Simulation summary

In2Al2AsSb3 (Pm)
functional: PET-OMAD-S (machine-learned potential)
formation energy from the elements: -0.11 eV/atom

LaZn$_2$Pt$_3$ (Cmmm)
functional: SevenNet-l3i5 (machine-learned potential)
formation energy from the elements: -0.81 eV/atom

ordered InSb$_{0.75}$P$_{0.25}$ (P$\bar{4}$3m)
functional: PET-MAD-S 1.6 (machine-learned potential)
formation energy from the elements: -0.24 eV/atom

CoPdNi (P3m1)
functional: DFT-PBEsol
formation energy from the elements: 0.08 eV/atom

GaAlSb2 (R3m)
functional: PBE+D3(BJ)
formation energy from the elements: -0.11 eV/atom

Ga$_6$AsP$_4$N (P1)
functional: LAK
remark: doubtful: it includes the strain energy of another functional's geometry
formation energy from the elements: -0.48 eV/atom

BaSrInTaO$_6$ (I4/mmm)
functional: DFT-PBE
formation energy from the elements: -2.60 eV/atom

ordered CdTe$_{0.125}$Se$_{0.875}$ (P3m1)
functional: DFT-r2SCAN
remark: doubtful: it includes the strain energy of another functional's geometry
formation energy from the elements: -0.72 eV/atom

Ti$_2$CO$_6$ (C222)
functional: DFT-PBE
formation energy from the elements: -2.34 eV/atom

Cu$_2$SnS$_3$ (Cc)
functional: PET-OMat-S (machine-learned potential)
formation energy from the elements: -0.34 eV/atom
experimental value: formation enthalpy -264 kJ/mol (from its formation enthalpy from sulphides)

Ga$_4$Al$_2$N$_4$SbP (Cm)
functional: MACE-MPA-0 (machine-learned potential)
formation energy from the elements: -0.39 eV/atom

CaV$_2$As$_2$ (P$\bar{3}$m1)
functional: DFT-PBE
formation energy from the elements: -0.60 eV/atom